Compound; Symmetry; System; Theory; Atomic volume [Å³/atom]; observed
M'-LuTaO4; P2/c; biaxially strained by +2% in the (100) plane; PET-MAD-S 1.6 (machine-learned potential); 12; unstrained LuTaO4 (P2/c): volume 11.92 Å³/atom (diffraction)